* orthorhombic La3NbO7 (C222_1), substitutional Sn impurity at the Nb site (SnNb), site fraction 1/4: r2SCAN meta-GGA substitution energy 6.23 eV
* monoclinic HfAsO4F (C2/m): HSE06 hybrid DFT a-axis lattice constant 8.818 Å, b-axis lattice constant 6.674 Å, unit cell dimension c 6.427 Å
* hexagonal W2Cr2CN3 (P-6m2), substitutional Mo impurity at the W site (MoW), dopant: Mo, 12.5%: r2SCAN meta-GGA electronic density of states near the Fermi level (within about 0.4 eV) 0.555 states/eV per atom
* orthorhombic CsY2F7 (Cmmm): DFT (PBEsol) calculated largest eigenvalue gap in the neighborhood of the Fermi level 6.805 eV, calculated energy gap between occupied and unoccupied states 6.805 eV
* CaGa3Al (I4mm), neutral Ga-on-Al antisite, 25-atom cell, from the pure elements: DFT-LDA (remark: doubtful: it includes the strain energy of another functional's geometry) formation energy E_f -0.19 eV
* Ba3TaSn2O9 (P4/mmm), N substituting for O (site 4 of 4), 1 in 18: rMS-RPBEl electronic density of states near the Fermi level (within about 0.4 eV) 0.044 states/eV per atom
* hexagonal PbBrI (P-62m): AM05 me* 0.26 m0
* rhombohedral Ti2V2CrC5 (R3m), neutral vacant C site (Va_C) (next to 3 Cr and 3 V), 40 atoms per supercell, pure elements as reference: DFT (PBEsol) (remark: doubtful: the cells may differ in a second way, such as a distortion that only some of them made, so their differences needn't come from the stated change) formation energy E_f -0.96 eV
* rhombohedral Fe3Ni (R-3m), (0001) slab, slab thickness = 4.8 Å: DFT-LDA (remark: doubtful: it includes the strain energy of another functional's geometry) surface energy per unit area 3.37 J/m2
* VPtAl2 (P4/mmm), Au substituting for Pt, 1 in 8: DFT (PBEsol) (remark: doubtful: the average over energy may be far from the value at the Fermi level itself, and can even change the other way) electronic density of states near the Fermi level (within about 0.4 eV) 0.758 states/eV per atom
* monoclinic Si5C (P2/m), substitutional Sb impurity at the Si site (SbSi) (site 3 of 5), site fraction 1/20: MACE-MPA-0 (machine-learned potential) substitution energy 0.54 eV
* Sr2CoO2Cl2 (I4/mmm), Cu substituting for Co, 1 in 5: DFT (PBEsol) spin polarisation of the electronic states near the Fermi level -72.63 %, net μ_spin per cell 8.909 μB, maximum site-projected spin moment 1.939 μB
* tetragonal Cu4O3 (I4_1/amd), substitutional P impurity at the O site (PO) (site 1 of 2), site fraction 1/12: DFT (PBEsol) (remark: doubtful: it relaxed to a cell whose proportions differ from the given one's by over 8%) electronic density of states near the Fermi level (within about 0.4 eV) 0.367 states/eV per atom, spin polarisation of the electronic states near the Fermi level -1.76 %, net μ_spin per cell 1.785 μB, maximum site-projected spin moment 0.253 μB
* rhombohedral MgTiF6 (magnesium hexafluorotitanate) (R-3), substitutional Zr impurity at the Ti site (ZrTi), site fraction 1/4: HSE06 hybrid DFT calculated largest eigenvalue gap in the neighborhood of the Fermi level 6.870 eV, calculated energy gap between occupied and unoccupied states 6.870 eV
* monoclinic HfZrTi2S4Se4 (C2/m): r2SCAN+D3(BJ) volume per atom 22.1 Å³ per atom
* orthorhombic CuIrGeS4 (Imma), neutral vacant S site (VS) (next to 1 Cu, 1 Ge and 2 Ir), 28-atom supercell: r2SCAN meta-GGA average outward relaxation of the first-neighbor shell around the defect 0.054 Å, maximum host-atom displacement Δr_max 0.509 Å
* Hf2RuSi2 (P4/mbm), (100) surface, 18.8 Å film: r2SCAN meta-GGA work function 4.15 eV
* trigonal MgPb3Sn2Se6 (P3m1), substitutional Sb impurity at the Pb site (SbPb) (site 2 of 3), dopant: Sb, 16.7%: r2SCAN meta-GGA a-axis lattice constant 4.239 Å, unit cell dimension c 20.91 Å, mean dopant–neighbour distance over the 6 closest atoms 2.920 Å, per-atom volume change ΔV/V0 -0.501 %
* Nb3Pd2 (I4/mmm): DFT (PBEsol) electronic density of states near the Fermi level (within about 0.2 eV) 0.776 states/eV per atom, elastic stiffness coefficient c11 362.6 GPa, elastic stiffness coefficient c12 105.5 GPa, elastic stiffness coefficient c13 144.8 GPa, elastic stiffness coefficient c33 354.4 GPa, elastic stiffness coefficient c44 89.86 GPa
* orthorhombic RuGa2 (Fddd): PET-OMat-S+D3(BJ) (machine-learned potential) formation enthalpy -0.41 eV/atom; vs lab value: formation enthalpy -123 kJ/mol (powder, high-temperature direct synthesis calorimetry)
* tetragonal Cr2AgS4 (I4_1/amd), neutral S-on-Cr antisite defect (SCr), 28 atoms per supercell, pure elements as reference: r2SCAN meta-GGA formation energy E_f 3.88 eV
* tetragonal Ba2FeO2F2 (I4/mmm): HSE06 hybrid DFT net magnetization 0.57 Bohr magnetons per atom
* orthorhombic Mg3ZrPt2 (Pmc2_1): HSE06 hybrid DFT (remark: doubtful: it includes the strain energy of another functional's geometry) formation enthalpy -0.81 eV/atom
* triclinic Sr2Ga6Al7Si (P1), middle dopant–dopant configuration: r2SCAN+SOC electronic density of states near the Fermi level (within about 0.4 eV) 0.248 states/eV per atom